First-principles data

hexagonal TaNbC2 (P-6m2, hexagonal) / MACE-MPA-0 (machine-learned potential) / G_H: 77.40 GPa / Hill Young's modulus E_H: 212.9 GPa / Poisson's ratio from the Hill-averaged bulk and shear moduli: 0.375 / polycrystalline longitudinal sound velocity: 6.400 km/s / transverse sound velocity v_t of the polycrystalline aggregate: 2.859 km/s / θ_D from the mean sound velocity: 407.8 K
LiBiO3 (R-3c) / DFT (PBEsol) / G_H: 64.96 GPa / Hill Young's modulus E_H: 164.2 GPa / C11: 206.3 GPa / C12: 74.80 GPa / C13: 79.05 GPa
wurtzite BP (P63mc) / PET-OMat-S (machine-learned potential) / G_H: 158.1 GPa / Hill Young's modulus E_H: 355.0 GPa / C11: 381.2 GPa / C12: 59.65 GPa / C13: 23.62 GPa / C33: 435.2 GPa [experiment: BP (F-43m): shear modulus = 157 GPa (polycrystal, derived from nanoindentation modulus and X-ray bulk modulus), Young's modulus = 324 GPa]
monoclinic Co5Pd2 (C2/m, monoclinic) / EAM (force field) / G_H: 54.41 GPa / Hill Young's modulus E_H: 148.4 GPa / Poisson's ratio from the Hill-averaged bulk and shear moduli: 0.364 / polycrystalline longitudinal sound velocity: 5.110 km/s / transverse sound velocity v_t of the polycrystalline aggregate: 2.363 km/s / θ_D from the mean sound velocity: 342.8 K
orthorhombic La2Ag3Ni3Al4 (Amm2, orthorhombic) / MACE-MPA-0 (machine-learned potential) / G_H: 39.52 GPa / Hill Young's modulus E_H: 102.9 GPa / Poisson's ratio from the Hill-averaged bulk and shear moduli: 0.302 / polycrystalline longitudinal sound velocity: 4.565 km/s / transverse sound velocity v_t of the polycrystalline aggregate: 2.430 km/s / θ_D from the mean sound velocity: 306.7 K
monoclinic HfGeSi2O8 (P2/m, monoclinic) / MACE-MPA-0+D3(BJ) (machine-learned potential) / G_H: 156.1 GPa / Hill Young's modulus E_H: 389.7 GPa
monoclinic InGaAl2As2Sb2 (C2, monoclinic) / SevenNet-l3i5 (machine-learned potential) / G_H: 22.29 GPa / Hill Young's modulus E_H: 58.58 GPa / frequency of the highest optical mode at Γ in the computed cell: 311.5 cm⁻¹ / energy relative to the Fmm2 ordering: 0.806 meV per atom
zinc-blende SiGe / GFN1-xTB (tight binding) / G_H: 38.87 GPa / Hill Young's modulus E_H: 99.68 GPa / C11: 114.1 GPa / C12: 57.40 GPa / C44: 48.03 GPa / Poisson's ratio from the Hill-averaged bulk and shear moduli: 0.282
In4As3Sb (P3m1) / PET-OMat-S (machine-learned potential) / G_H: 20.26 GPa / Hill Young's modulus E_H: 52.60 GPa / C11: 72.49 GPa / C12: 32.62 GPa / C13: 23.15 GPa / C33: 88.81 GPa
tetragonal ZrTi2MoN4 (P4/mmm, tetragonal) / MACE-MPA-0 (machine-learned potential) / G_H: 99.22 GPa / Hill Young's modulus E_H: 262.2 GPa / C11: 420.4 GPa / C12: 245.6 GPa / C13: 134.3 GPa / C33: 362.6 GPa
trigonal Cd2Zn2S3Te (P3m1, trigonal) / DFT (PBE) (remark: doubtful) / G_H: 14.59 GPa / Hill Young's modulus E_H: 39.97 GPa / C11: 66.35 GPa / C12: 45.38 GPa / C13: 34.06 GPa / C33: 102.1 GPa
tetragonal K2PdF4 (P4/mmm, tetragonal) / PET-MAD-S 1.6 (machine-learned potential) / G_H: 13.49 GPa / Hill Young's modulus E_H: 34.36 GPa / C11: 49.99 GPa / C12: 12.56 GPa / C13: 15.40 GPa / C33: 41.56 GPa
CrFePtNi (P4mm) / PET-OMat-S (machine-learned potential) / G_H: 103.1 GPa / Hill Young's modulus E_H: 261.8 GPa / C11: 363.6 GPa / C12: 41.47 GPa / C13: 144.2 GPa / C33: 319.9 GPa
cubic Li2MoO4 (Fd-3m, cubic) / DFT (PBEsol) / G_H: 38.44 GPa / Hill Young's modulus E_H: 97.87 GPa / C11: 107.2 GPa / C12: 54.14 GPa / C44: 49.26 GPa
LaSc2N3 (P-3m1) / DFT (PBEsol) / G_H: 109.0 GPa / Hill Young's modulus E_H: 269.5 GPa / C11: 289.8 GPa / C12: 95.34 GPa / C13: 99.36 GPa / C33: 374.0 GPa
hexagonal VFeGe (P-62m, hexagonal) / PET-OMat-S (machine-learned potential) / G_H: 78.48 GPa / Hill Young's modulus E_H: 201.9 GPa / C11: 249.7 GPa / C12: 98.94 GPa / C13: 127.2 GPa / C33: 211.7 GPa
cubic Na2TaNbO6 (Fm-3m, cubic) / MACE-MPA-0 (machine-learned potential) / G_H: 99.45 GPa / Hill Young's modulus E_H: 252.5 GPa / energy relative to the P4mm phase: 3.40 meV per atom
Au2Se3 (Fdd2) / DFT (PBE) (remark: doubtful) / G_H: 13.13 GPa / Hill Young's modulus E_H: 35.00 GPa / Poisson's ratio from the Hill-averaged bulk and shear moduli: 0.332 / polycrystalline longitudinal sound velocity: 2.469 km/s / transverse sound velocity v_t of the polycrystalline aggregate: 1.237 km/s / θ_D from the mean sound velocity: 142.4 K
cubic YAg3C (Pm-3m, cubic) / MACE-MPA-0 (machine-learned potential) / G_H: 8.07 GPa / Hill Young's modulus E_H: 23.38 GPa / C11: 112.1 GPa / C12: 58.29 GPa / C44: 2.47 GPa
cubic Sr2CuTeO6 (Fm-3m, cubic) / DFT (PBE) / G_H: 46.29 GPa / Hill Young's modulus E_H: 123.0 GPa / Poisson's ratio from the Hill-averaged bulk and shear moduli: 0.328 / polycrystalline longitudinal sound velocity: 5.615 km/s / transverse sound velocity v_t of the polycrystalline aggregate: 2.838 km/s / θ_D from the mean sound velocity: 399.2 K [experiment: Sr2CuTeO6 (I4/m): Debye temperature = 381 K (polycrystal, calorimetric, T^3 term of the heat capacity below 10 K)]
InSbSe2Te (R3m) / PET-MAD-S 1.6+D3(BJ) (machine-learned potential) / G_H: 16.70 GPa / Hill Young's modulus E_H: 43.61 GPa / C11: 76.20 GPa / C12: 34.77 GPa / C13: 21.43 GPa / C33: 45.28 GPa
rhombohedral Mg2CdZnO4 (R3m, rhombohedral) / SevenNet-l3i5 (machine-learned potential) / G_H: 65.98 GPa / Hill Young's modulus E_H: 172.7 GPa / C11: 241.0 GPa / C12: 104.5 GPa / C13: 95.73 GPa / C33: 279.7 GPa
Al4PAs3 (Pmm2) / DFT (PBEsol) / G_H: 40.84 GPa / Hill Young's modulus E_H: 103.9 GPa / Poisson's ratio from the Hill-averaged bulk and shear moduli: 0.272 / empirically estimated Vickers hardness: 6.167 GPa / polycrystalline longitudinal sound velocity: 6.207 km/s
cubic Mg2Si / r2SCAN meta-GGA / G_H: 51.28 GPa / Hill Young's modulus E_H: 119.0 GPa / C11: 128.6 GPa / C12: 23.38 GPa / C44: 50.41 GPa [experiment: shear modulus = 47.6 GPa (single crystal, isotropic average of measured single-crystal elastic constants), Young's modulus = 120 GPa (antifluorite), C11 = 121 GPa (300 K), C12 = 22 GPa (single crystal, 298 K, adiabatic), C44 = 46.4 GPa (sound velocities)]
vacancy-ordered double perovskite Rb2TeBr6 (Fm-3m, cubic) / DFT (PBE) / G_H: 4.53 GPa / Hill Young's modulus E_H: 11.64 GPa / C11: 13.83 GPa / C12: 6.59 GPa / C44: 5.27 GPa
In3ScN4 (Pm), on the lattice of In3AlN4 / DFT (PBEsol) / G_H: 42.38 GPa / Hill Young's modulus E_H: 118.3 GPa / Poisson's ratio from the Hill-averaged bulk and shear moduli: 0.396 / polycrystalline longitudinal sound velocity: 6.114 km/s / transverse sound velocity v_t of the polycrystalline aggregate: 2.541 km/s
Cd2SeTe (P3m1) / DFT-LDA / G_H: 15.41 GPa / Hill Young's modulus E_H: 42.05 GPa / C11: 73.30 GPa / C12: 43.17 GPa / C13: 36.59 GPa / C33: 85.34 GPa
tetragonal Pb2ZrTiO6 (P4/mmm, tetragonal), P4/mmm before relaxation / SevenNet-l3i5 (machine-learned potential) / G_H: 78.18 GPa / Hill Young's modulus E_H: 202.2 GPa / C11: 268.9 GPa / C12: 126.0 GPa / C13: 99.25 GPa / C33: 279.1 GPa [experiment: PbZr0.5Ti0.5O3 (alloy): shear modulus = 30 GPa (ceramic, sample possibly porous)]
rhombohedral InTe (R3m, rhombohedral) / PBE+D3 / G_H: 12.16 GPa / Hill Young's modulus E_H: 30.82 GPa / energy relative to the P63/mmc phase: -2.09 meV per atom / Poisson's ratio from the Hill-averaged bulk and shear moduli: 0.267
LaY2LuO6 (P3m1) / SevenNet-0+D3(BJ) (machine-learned potential) / G_H: 37.66 GPa / Hill Young's modulus E_H: 103.7 GPa / C11: 218.3 GPa / C12: 147.1 GPa / C13: 102.4 GPa / C33: 163.2 GPa
AuCu3-type ThSn3 (Pm-3m, cubic) / SevenNet-0 (machine-learned potential) / G_H: 10.54 GPa / Hill Young's modulus E_H: 29.89 GPa / C11: 64.89 GPa / C12: 57.80 GPa / C44: 21.01 GPa / Poisson's ratio from the Hill-averaged bulk and shear moduli: 0.417
Cd4Zn2S3Se3 (P3m1) / Stillinger-Weber (force field) / G_H: 36.73 GPa / Hill Young's modulus E_H: 92.72 GPa / C11: 116.5 GPa / C12: 42.20 GPa / C13: 36.63 GPa / C33: 121.0 GPa